Q: What does GGA-PBEsol give for NiCo2Fe2 (space group R3m, rhombohedral) (-1.5% [11-20] uniaxial strain)?
A: The spin polarisation near the Fermi level is -33.83 %, the largest spin moment on one atom is 2.334 μB, the energy relative to the unstrained cell is 0.972 meV/atom and the uniaxial stress, positive in tension is -2.166 GPa.

Q: What does GGA-PBE give for δ-HfN?
A: The density of states within about 0.2 eV of the Fermi level is 0.310 states/eV per atom, the mean Fermi velocity is 10.70 10⁵ m/s, the shear modulus (Hill average) is 160.0 GPa, the Young's modulus (Hill average) is 401.3 GPa, the elastic constant C11 is 594.1 GPa and the elastic constant C12 is 110.6 GPa.
In the lab, it shows a shear modulus of 174 GPa (rock salt), a Young's modulus of 411 GPa (rock salt), a C11 of 679 GPa (295 K, neutron scattering) and a C12 of 119 GPa (295 K, neutron scattering).

Task: estimate the PBE0@PBE result for AgLiTaNbO6 (space group R3) (+2% uniaxial strain along [0001], other dimensions held).
Answer: calculated band gap 5.02 eV

Task: estimate the PBE+D3(BJ) result for ReMoS3Te (space group P3m1, trigonal).
Answer: lattice constant a 3.286 Å, lattice constant c 12.21 Å, density 7.354 g/cm³ and mean distance to the nearest neighbour 2.451 Å

Q: What does DFT-LDA give for ScB3N4 (space group Imm2, orthorhombic)?
A: The density of states within about 0.2 eV of the Fermi level is 0.201 states/eV per atom.

Task: estimate the PBE0@PBE result for WMo2S6 (space group P3m1) (-2% uniaxial strain along [11-20]).
Answer: calculated band gap 1.99 eV

Q: What does rev-vdW-DF2 give for SI2 (space group P42/mnm)?
A: The hole mass (harmonic mean over directions) is 0.668 m_e, the elastic constant C11 is 13.65 GPa, the elastic constant C12 is 14.27 GPa, the elastic constant C13 is 4.25 GPa and the elastic constant C33 is 60.79 GPa.

Q: What does GGA-PBEsol give for WC-type CrC?
A: The density is 6.577 g/cm³, the mean distance to the nearest neighbour is 2.021 Å, the lattice constant a is 2.676 Å, the lattice constant c is 2.606 Å and the mean distance from the Cr site to its 6 nearest neighbours is 2.021 Å.

Task: estimate the rVV10 result for AlBN2 (space group P-6m2, hexagonal).
Answer: lattice constant a 2.879 Å, lattice constant c 7.034 Å, density 2.165 g/cm³, mean distance to the nearest neighbour 1.662 Å, shortest distance from Al to its first shell of neighbours 1.662 Å and longest distance from Al to its first shell of neighbours 1.662 Å

Q: What does GGA-PBE give for LiI (space group P6_3mc, hexagonal) ((0001) plane strained biaxially by +1.2%) (remark: without LO-TO splitting)?
A: The top optical phonon is 284 cm-1.
In the lab, LiI (Fm-3m) shows a highest zone-centre phonon of 144 cm⁻¹ (film, far-infrared transmission).

Task: estimate the MACE-MPA-0 (machine-learned potential) result for AlSc2N3 (space group P-3m1, trigonal) (+2% [1-100] uniaxial strain).
Answer: energy relative to the unstrained cell 4.357 meV/atom and uniaxial stress, positive in tension 6.542 GPa

Q: What does GGA-PBE give for KBe2BO3H2 (space group R32)?
A: The calculated band gap is 4.81 eV.